| crystal | symmetry | theory | remark | result | experiment |
|---|---|---|---|---|---|
| Ba3Sr2Sc4NbO13 | P4/mmm | r2SCAN | the magnetic order is undecided | largest atomic moment 0.40 μB; magnetisation 0.03 T; size of the spin polarisation at Fermi level 70 %; lead of parallel spins over the best other order 0.0 meV per magnetic atom | - |
| UCo2Ge2 | I4/mmm | r2SCAN | - | volume 16.0 Å³/atom | volume 15.81 Å³/atom (diffraction) |